First-principles data

TiWO5 in No. 31 | PBE | unit cell dimension a: 3.814 angstrom | lattice constant b: 3.918 angstrom | cell parameter along the c axis: 12.69 angstrom | ρ_calc: 5.458 g/cm3 | average nearest-neighbor distance: 1.817 angstrom | shortest W–neighbor distance in the first coordination shell: 1.775 angstrom
WCrO6 in No. 6 | PBE+D3(BJ) | unit cell dimension a: 3.922 angstrom | lattice constant b: 6.452 angstrom | cell parameter along the c axis: 5.076 angstrom | ρ_calc: 4.620 g/cm3 | average nearest-neighbor distance: 1.689 angstrom | conventional unit cell angle β: 111.8 deg
LuNi2F8 in No. 121 | PBE+U | unit cell dimension a: 4.826 angstrom | cell parameter along the c axis: 11.06 angstrom
La2FeScO6 in No. 148, uniaxial strain ∥ [0001]: +3% | PBE (remark: doubtful: the cells may be in different spin or electronic states, so their differences needn't come from the stated change) | unit cell dimension a: 5.646 angstrom | ρ_calc: 6.200 g/cm3 | average nearest-neighbor distance: 2.081 angstrom | shortest La–neighbor distance in the first coordination shell: 2.399 angstrom | distance from La to its farthest first-shell neighbor: 2.399 angstrom | average transverse strain: 0.167 %
TiSn3S4Se4 in No. 156, (0001) plane strained biaxially by +1.5% | PBE+D3(BJ) | unit cell dimension a: 3.739 angstrom | cell parameter along the c axis: 23.37 angstrom | ρ_calc: 4.980 g/cm3 | average nearest-neighbor distance: 2.616 angstrom | shortest Se–neighbor distance in the first coordination shell: 2.632 angstrom | distance from Se to its farthest first-shell neighbor: 2.705 angstrom
Li2BiNbO6 in R3, +0.5% uniaxial strain along [0001] | PBEsol | unit cell dimension a: 5.214 angstrom | cell parameter along the c axis: 14.08 angstrom | ρ_calc: 6.190 g/cm3 | average nearest-neighbor distance: 1.970 angstrom | shortest O–neighbor distance in the first coordination shell: 1.927 angstrom | distance from O to its farthest first-shell neighbor: 2.355 angstrom
NbCl2Br2 in Cm, at 6 GPa | PBE+D3(BJ) | unit cell dimension a: 11.13 angstrom | lattice constant b: 6.746 angstrom | cell parameter along the c axis: 7.985 angstrom | ρ_calc: 4.871 g/cm3 | average nearest-neighbor distance: 2.412 angstrom | shortest Br–neighbor distance in the first coordination shell: 2.439 angstrom
FeMoSi2 in P21, +2% biaxial strain in the (001) plane | PBEsol | unit cell dimension a: 4.746 angstrom | lattice constant b: 4.715 angstrom | cell parameter along the c axis: 4.594 angstrom | ρ_calc: 6.720 g/cm3 | average nearest-neighbor distance: 2.339 angstrom | shortest Mo–neighbor distance in the first coordination shell: 2.445 angstrom
L11 NiCu in R-3m, at 2 GPa | PBEsol | unit cell dimension a: 2.462 angstrom | cell parameter along the c axis: 12.15 angstrom | ρ_calc: 9.551 g/cm3 | average nearest-neighbor distance: 2.462 angstrom | shortest Cu–neighbor distance in the first coordination shell: 2.462 angstrom | distance from Cu to its farthest first-shell neighbor: 2.474 angstrom
ordered Cd0.5Zn0.5Ga2O4 in No. 12 | PBE | unit cell dimension a: 10.41 angstrom | lattice constant b: 6.151 angstrom | cell parameter along the c axis: 5.995 angstrom | ρ_calc: 6.114 g/cm3 | average nearest-neighbor distance: 1.961 angstrom | conventional unit cell angle β: 124.2 deg
ScTaO4 in No. 7, at p = 6 GPa | PBEsol | unit cell dimension a: 4.937 angstrom | lattice constant b: 5.066 angstrom | cell parameter along the c axis: 5.040 angstrom | ρ_calc: 7.726 g/cm3 | average nearest-neighbor distance: 1.991 angstrom | shortest Sc–neighbor distance in the first coordination shell: 2.035 angstrom
Sr2ZrRuO6 in No. 123, at p = 8 GPa | PBE | unit cell dimension a: 4.009 angstrom | cell parameter along the c axis: 8.032 angstrom | ρ_calc: 5.963 g/cm3 | average nearest-neighbor distance: 2.147 angstrom | shortest Zr–neighbor distance in the first coordination shell: 2.004 angstrom | distance from Zr to its farthest first-shell neighbor: 2.058 angstrom
ordered Ge0.125Si0.875 in No. 38, at p = 6 GPa | PBEsol | unit cell dimension a: 3.789 angstrom | lattice constant b: 7.575 angstrom | cell parameter along the c axis: 10.70 angstrom | ρ_calc: 2.911 g/cm3 | average nearest-neighbor distance: 2.312 angstrom | shortest Si–neighbor distance in the first coordination shell: 2.304 angstrom
SnSi5Ge6 in No. 25 | PBEsol | unit cell dimension a: 3.981 angstrom | lattice constant b: 11.97 angstrom | cell parameter along the c axis: 5.613 angstrom | ρ_calc: 4.316 g/cm3 | average nearest-neighbor distance: 2.413 angstrom | shortest Ge–neighbor distance in the first coordination shell: 2.384 angstrom
BiPd in No. 36 | PBE | unit cell dimension a: 8.919 angstrom | lattice constant b: 7.305 angstrom | cell parameter along the c axis: 10.76 angstrom | ρ_calc: 11.95 g/cm3 | average nearest-neighbor distance: 2.899 angstrom | smallest separation between any palladium atom and another atom: 2.890 angstrom; vs experiment: a = 8.707, b = 7.203, c = 10.662 Å (diffraction, on the paper's own axes); BiPd (sobolevskite, P63/mmc): density 11.88 g/cm³ (X-ray density)
Zn5Sn in No. 155 | PBE | unit cell dimension a: 4.622 angstrom | cell parameter along the c axis: 18.15 angstrom | ρ_calc: 6.611 g/cm3 | average nearest-neighbor distance: 2.681 angstrom | shortest Sn–neighbor distance in the first coordination shell: 2.787 angstrom | distance from Sn to its farthest first-shell neighbor: 2.787 angstrom
Pb3Sn2MgS6 in No. 99, at p = 0.5 GPa | r²SCAN | unit cell dimension a: 4.117 angstrom | cell parameter along the c axis: 17.48 angstrom | ρ_calc: 6.028 g/cm3 | average nearest-neighbor distance: 2.714 angstrom | ⟨d⟩ from the Mg site to its 2 NNs: 2.532 angstrom
RhCu3 in Cmme | PBEsol | unit cell dimension a: 2.658 angstrom | lattice constant b: 4.354 angstrom | cell parameter along the c axis: 17.06 angstrom | ρ_calc: 9.878 g/cm3 | average nearest-neighbor distance: 2.480 angstrom | shortest Cu–neighbor distance in the first coordination shell: 2.455 angstrom
ordered Cd0.5Zn0.5S in No. 160, uniaxial strain ∥ [0001]: -0.8% | r²SCAN | unit cell dimension a: 3.977 angstrom | cell parameter along the c axis: 19.55 angstrom | ρ_calc: 4.499 g/cm3 | average nearest-neighbor distance: 2.381 angstrom | shortest Zn–neighbor distance in the first coordination shell: 2.314 angstrom | distance from Zn to its farthest first-shell neighbor: 2.397 angstrom
KLaTiO4 in No. 129, (001) plane strained biaxially by +1.6% | r²SCAN | unit cell dimension a: 3.900 angstrom | cell parameter along the c axis: 13.26 angstrom | ρ_calc: 4.772 g/cm3 | average nearest-neighbor distance: 2.124 angstrom | shortest La–neighbor distance in the first coordination shell: 2.330 angstrom | distance from La to its farthest first-shell neighbor: 2.799 angstrom; vs experiment: unstrained KLaTiO4 (P4/nmm): a = 3.842, c = 13.47 Å (298 K, X-ray powder diffraction)
RuRh in No. 164 | PBE | unit cell dimension a: 2.726 angstrom | cell parameter along the c axis: 8.656 angstrom | ρ_calc: 12.16 g/cm3 | average nearest-neighbor distance: 2.640 angstrom
willemite-II Si3N4 in I-43d, at 6 GPa | PBEsol | unit cell dimension a: 6.409 angstrom | ρ_calc: 3.539 g/cm3 | average nearest-neighbor distance: 1.736 angstrom | shortest N–neighbor distance in the first coordination shell: 1.736 angstrom | distance from N to its farthest first-shell neighbor: 1.736 angstrom | ΔV/V: -2.193 %; vs experiment: Si3N4 (β, hexagonal, P63/m) at ambient pressure: density 3.19 g/cm³ (theoretical density)
CsSnBrI2 perovskite in No. 123, (001) plane strained biaxially by +0.75% | r²SCAN | unit cell dimension a: 6.310 angstrom | cell parameter along the c axis: 5.807 angstrom | ρ_calc: 4.203 g/cm3 | average nearest-neighbor distance: 3.281 angstrom | shortest I–neighbor distance in the first coordination shell: 3.155 angstrom | distance from I to its farthest first-shell neighbor: 3.155 angstrom
PtNiSi2 in No. 31, (001) plane strained biaxially by -3% | PBE | unit cell dimension a: 3.400 angstrom | lattice constant b: 5.248 angstrom | cell parameter along the c axis: 6.044 angstrom | ρ_calc: 9.546 g/cm3 | average nearest-neighbor distance: 2.354 angstrom | shortest Pt–neighbor distance in the first coordination shell: 2.343 angstrom
ordered Mg0.25Cd0.25Zn0.5O in No. 156 | PBEsol | unit cell dimension a: 3.316 angstrom | cell parameter along the c axis: 10.82 angstrom | ρ_calc: 5.343 g/cm3 | average nearest-neighbor distance: 1.991 angstrom
YSc2In2N5 in Imm2, +1.6% biaxial strain in the (001) plane | PBEsol | unit cell dimension a: 3.331 angstrom | lattice constant b: 4.722 angstrom | cell parameter along the c axis: 16.06 angstrom | ρ_calc: 6.289 g/cm3 | average nearest-neighbor distance: 2.281 angstrom | shortest In–neighbor distance in the first coordination shell: 2.302 angstrom
AuBiSe2 in No. 156 | PBE+D3(BJ) (remark: doubtful) | unit cell dimension a: 4.332 angstrom
TiAlNb5Ru7 in Amm2, +1% uniaxial strain along [010] | PBE | unit cell dimension a: 3.082 angstrom | lattice constant b: 4.464 angstrom | cell parameter along the c axis: 31.59 angstrom | ρ_calc: 9.527 g/cm3 | average nearest-neighbor distance: 2.666 angstrom | shortest Nb–neighbor distance in the first coordination shell: 2.635 angstrom
CdBiS2Cl in No. 62, (100) plane strained biaxially by -2% | PBEsol | unit cell dimension a: 9.615 angstrom | lattice constant b: 3.875 angstrom | cell parameter along the c axis: 12.27 angstrom | ρ_calc: 6.116 g/cm3 | average nearest-neighbor distance: 2.610 angstrom | shortest Cl–neighbor distance in the first coordination shell: 2.650 angstrom; vs experiment: CdBiS2Cl (Pnma): a = 9.541, b = 3.97, c = 12.545 Å (293 K, diffraction, on the paper's own axes)
LaYHf2O7 in No. 74, (100) plane strained biaxially by +1% | PBEsol | unit cell dimension a: 7.392 angstrom | lattice constant b: 7.525 angstrom | cell parameter along the c axis: 10.66 angstrom | ρ_calc: 7.805 g/cm3 | average nearest-neighbor distance: 2.123 angstrom | shortest O–neighbor distance in the first coordination shell: 2.053 angstrom
GeHf2O6 in C222, at 1 GPa | PBEsol | unit cell dimension a: 5.964 angstrom | lattice constant b: 10.01 angstrom | cell parameter along the c axis: 6.461 angstrom | ρ_calc: 4.527 g/cm3 | average nearest-neighbor distance: 1.821 angstrom | shortest O–neighbor distance in the first coordination shell: 1.737 angstrom
ordered CdS0.5Se0.25Te0.25 in No. 25, at p = 1.5 GPa | rev-vdW-DF2 | unit cell dimension a: 3.837 angstrom | lattice constant b: 3.935 angstrom | cell parameter along the c axis: 12.54 angstrom | ρ_calc: 6.319 g/cm3 | average nearest-neighbor distance: 2.696 angstrom | shortest Se–neighbor distance in the first coordination shell: 2.771 angstrom